{"compound": "Ag3Ca2", "space_group": "Immm, #71", "system": "with the lattice vectors of Ca2Pd3", "method": "HSE06", "calculated band gap [eV]": 0.00}
{"compound": "NiWTi2", "space_group": "P4/mmm, #123", "method": "WC", "volume [Å³ per atom]": 14.4}
{"compound": "chalcopyrite silver thioaluminate", "space_group": "I-42d, #122", "method": "HSE06", "volume [Å³ per atom]": 21.4, "experiment": "volume = 20.80 Å³/atom (diffraction)"}
{"compound": "CaRu2Al3", "space_group": "P4/mmm", "method": "HSE06", "lowest optical phonon at the zone centre (negative if imaginary) [cm⁻¹]": 99.54}
{"compound": "PdNbS2", "space_group": "P-6m2, #187", "method": "r2SCAN", "energy of formation [eV per atom]": -0.93}
{"compound": "yttrium indate", "space_group": "Pna21, #33", "method": "r2SCAN", "hole mass (harmonic mean over directions) [m_e]": 1.421}
{"compound": "Ti4ScHf3P4", "space_group": "I4mm, #107", "method": "LDA", "calculated band gap [eV]": 0.00}
{"compound": "Ca6SnO8", "space_group": "Fm-3m", "system": "on the lattice of Cd6SnO8", "method": "HSE06", "calculated band gap [eV]": 5.13}
{"compound": "BiO2", "space_group": "C2/c", "method": "r2SCAN+D3(BJ)-ATM", "remark": "doubtful: it includes the strain energy of another functional's geometry", "energy of formation [eV per atom]": -1.14}
{"compound": "Se2F", "space_group": "C2/m, #12", "method": "r2SCAN+D3(BJ)", "energy of formation [eV per atom]": -0.56}
{"compound": "GaPd2AgSr", "space_group": "I-4m2, #119", "method": "PET-OMAD-S (machine-learned potential)", "shear modulus (Hill average) [GPa]": 17.57, "Young's modulus (Hill average) [GPa]": 49.17, "elastic constant C11 [GPa]": 96.31, "elastic constant C12 [GPa]": 60.41, "elastic constant C13 [GPa]": 79.74, "elastic constant C33 [GPa]": 125.5}
{"compound": "PdMoGeSi", "space_group": "Pmn21, #31", "method": "PBEsol", "calculated band gap [eV]": 0.00}